[GGA-PBEsol] VCrBr3Cl3, sheet: formation energy = -1.1 eV per atom
[LAK] TaNb3AsP3 in Cm (remark: doubtful: it includes the strain energy of another functional's geometry): formation energy = -0.9 eV per atom
[GGA-PBEsol] WMoO6 in Imma: formation energy = -2.1 eV per atom
[GGA-PBE] TiSe2O6 in P21/c (remark: doubtful: it includes the strain energy of another functional's geometry): formation energy = -1.5 eV per atom
[GGA-PBEsol] Co2ZrSi2 in I4/mmm: formation energy = -0.9 eV per atom
[RPBE] ordered Pt3Si1.5Ge0.5 in C2/m (remark: doubtful: it includes the strain energy of another functional's geometry): formation energy = -0.6 eV per atom
[PET-OMat-S+D3(BJ) (machine-learned potential)] BiTeI in P3m1: formation energy = -0.5 eV per atom; vs lab value: formation enthalpy = -82.58 kJ/mol (298 K, EMF data of Aliev and Babanly 2008)
[PET-MAD-S 1.6 (machine-learned potential)] RuIr in P-6m2: formation energy = 0.0 eV per atom
[PET-MAD-S 1.6+D3(BJ) (machine-learned potential)] Ga12Te9Se2S in P31m: formation energy = -0.5 eV per atom
[r²SCAN] tetragonal BaO2 in I4/mmm: formation energy = -2.1 eV per atom; vs lab value: formation enthalpy = -629.7 kJ/mol (298 K)
[GGA-PBEsol] Rb2AgInBr3Cl3 in Fmm2: formation energy = -1.3 eV per atom
[SevenNet-l3i5 (machine-learned potential)] ordered Hg0.125Zn0.875Se0.5S0.5 in Pm: formation energy = -0.7 eV per atom
[SevenNet-l3i5+D3(BJ) (machine-learned potential)] CaSnO3 in Pnma: formation energy = -2.4 eV per atom
[GGA-PBE] ordered Ta0.5Nb0.5P in Pc: formation energy = -1.0 eV per atom
[r²SCAN] ordered Rb0.5K0.5Ba2.5Sr0.5 in Amm2: formation energy = 0.1 eV per atom
[GGA-PBEsol] Ti2Ga in P63/mmc: formation energy = -0.4 eV per atom; vs lab value: formation enthalpy = -117 kJ/mol (give or take 0.015, by high-temperature direct synthesis calorimetry)
[GGA-PBEsol] ordered Mg0.75Zn0.25O in Cmmm: formation energy = -2.5 eV per atom
[PBEsol+D3(BJ)] GeS2 in Fdd2 (remark: doubtful: it includes the strain energy of another functional's geometry): formation energy = -0.4 eV per atom; vs lab value: GeS2 (phase not stated): formation enthalpy = -125.4 kJ/mol (298 K)
[MACE-MPA-0+D3(BJ) (machine-learned potential)] Al2SeS in P3m1: formation energy = -0.8 eV per atom
[PBE+D3(BJ)] VSn2SSe5 in Cm: formation energy = -0.4 eV per atom
[LDA] TaPbPCl in P3m1, 2D sheet, 1-layer-thick film (remark: doubtful: it includes the strain energy of another functional's geometry): formation energy = -0.7 eV per atom
[MACE-MPA-0 (machine-learned potential)] spinel MgGa2O4 in Fd-3m: formation energy = -2.3 eV per atom
[LDA] WTiS4 in Imma (remark: doubtful: it includes the strain energy of another functional's geometry): formation energy = -1.0 eV per atom
[r²SCAN+SOC] Li9Bi2Sb in Immm: formation energy = -0.6 eV per atom
[RPBE] SnSiGe2 in Cm: formation energy = 0.1 eV per atom
[r²SCAN] LuS in P63/mmc: formation energy = -2.0 eV per atom; vs lab value: LuS (Fm-3m): formation enthalpy = -416.6 kJ/mol (powder, 298 K, Knudsen effusion mass spectrometry with Gibbs-Duhem integration)
[GGA-PBEsol] Ti3CN2 in I4/mmm: formation energy = -1.6 eV per atom
[SevenNet-l3i5 (machine-learned potential)] FePt2Ni4 in R-3m: formation energy = 0.1 eV per atom
[SevenNet-l3i5 (machine-learned potential)] Ce4IrRuFe2Si4 in I-42m: formation energy = -0.7 eV per atom
[WC] BaCaPd4As4 in I4/mmm (remark: doubtful: it includes the strain energy of another functional's geometry): formation energy = -0.7 eV per atom
[LAK] AgAu4CuSn6 in R3 (remark: doubtful: it includes the strain energy of another functional's geometry): formation energy = 0.1 eV per atom
[PET-OMat-S (machine-learned potential)] NaI in Fm-3m: formation energy = -1.4 eV per atom; vs lab value: formation enthalpy = -288 kJ/mol (298 K)